Calculated properties

We ran AM05 on AuCu3-type YSn3 (remark: doubtful) and found that its mean density of states in a window of roughly ±0.2 eV centred on EF is 0.474 states/eV per atom.
When Ba6AlBiSb (P-6, #174) is calculated with DFT-PBEsol, the mean density of states in a window of roughly ±0.2 eV centred on EF is 0.973 states/eV per atom.
When ordered GaTe0.375Se0.625 (P3m1, #156) ((0001) biaxial strain, ε = +1.5%) is calculated with PET-MAD-S 1.6+D3(BJ) (machine-learned potential), the volume per atom is 27.1 A^3/atom.
We ran MACE-MPA-0 (machine-learned potential) on ScPbIO6 (P312, #149) and found that its volume per atom is 15.4 A^3/atom.
We ran mBEEF on ReFe (Pmma, #51) and found that its calculated band gap is 0.00 eV.
We ran GW (G0W0 from r²SCAN) on MgMnF6 (P312, #149) and found that its calculated band gap is 6.34 eV.
We ran DFT-HSE06 on BaSrTi2O6 (P4/mmm, #123) (+1.6% biaxial strain parallel to (001), zero out-of-plane strain) and found that its calculated Eg^dir is 3.366 eV. As measured, BaSrTi2O6 (alloy, Pm-3m) has a smallest direct gap of 3.96 eV (film, optical transmittance).
When Ti3Ga7 (C2/m, #12) is calculated with DFT-PBEsol, the E_form is -0.46 eV atom⁻¹.
We ran DFT (LDA) on N2O (Pnma, #62) and found that its volume per atom is 12.8 A^3/atom.
We ran HSE06+D3 on In4TeSeS2 (P1) and found that its calculated band gap is 1.46 eV.
When CaZnV2O7 (C2, #5) is calculated with DFT-PBEsol, the min. optical phonon freq. at Γ (imag. as negative) is 76.94 cm⁻¹, the average high-frequency dielectric constant is 4.430 and the long-wavelength refractive index n∞ averaged over polarisation directions is 2.105.
We ran DFT-r2SCAN on Ru3Si (Fm-3m) and found that its mean density of states in a window of roughly ±0.2 eV centred on EF is 0.896 states/eV per atom, its average vF is 2.699 10⁵ m/s, its degree of spin polarisation around EF is 29.88 % and its highest spin moment of any atom is 1.752 Bohr magnetons.
We ran DFT-PBEsol on Ti2PtAl3 (P63/mmc, #194) ((0001) biaxial strain, ε = +1%) and found that its εzz (z normal to the (0001) plane) is -0.636 %.
When HfZr5O6 (P-62m, #189) is calculated with TM, the E_form is -2.81 eV atom⁻¹.
We ran r²SCAN+D3(BJ) on C5H8N4O4 (Cc, #9) (external pressure of 4 GPa) and found that its volume per atom is 7.9 A^3/atom. In the lab, C5H8N4O4 (Cc) at ambient pressure shows a volume of 9.56 Å³/atom (293 K, diffraction).
We ran DFT-r2SCAN on Ru3CoNiAl5 (P4mm) (at 8 GPa) and found that its volume per atom is 12.2 A^3/atom.
We ran DFT-r2SCAN on U2NiAgSn2 (P-6m2, #187) and found that its calculated band gap is 0.00 eV.
When SrMg2P2O8 (R-3) is calculated with HSE06+BSE, the electron–hole binding energy of the lowest direct excitonic state is 0.954 eV and the refractive index at 589 nm including excitonic effects is 1.680.
When ScGaAl2N4 (Pm, #6) (Pm atomic arrangement with 62% mixed pairs) is calculated with DFT-HSE06, the lattice parameter along the a axis is 5.095 Å, the length of lattice vector b is 3.221 Å, the lattice parameter c is 5.629 Å, the mass density is 4.039 g/cm³ and the average nearest-neighbor distance is 1.913 Å.
We ran DFT-r2SCAN on GePb5C2 (Pm, #6) (remark: doubtful: it includes the strain energy of another functional's geometry) and found that its E_form is 0.54 eV atom⁻¹.
We ran PET-MAD-S 1.6+D3(BJ) (machine-learned potential) on Hg3Zn3Se4Te2 (Cm) (+1.6% biaxial strain in the (100) plane) and found that its volume per atom is 27.9 A^3/atom.
When ordered Hf0.5Ti1.5N (P4mm, #99) (+2.25% strain along [001], no Poisson relaxation) is calculated with DFT-HSE06, the calculated band gap is 0.00 eV.
We ran rVV10 on C20H14MnO10 (P-1, #2) and found that its total magnetic moment per atom is 0.11 μB per atom.
We ran DFT-PBEsol on ordered GaP0.5As0.5 (Cm, #8) and found that its min. optical phonon freq. at Γ (imag. as negative) is 63.47 cm⁻¹.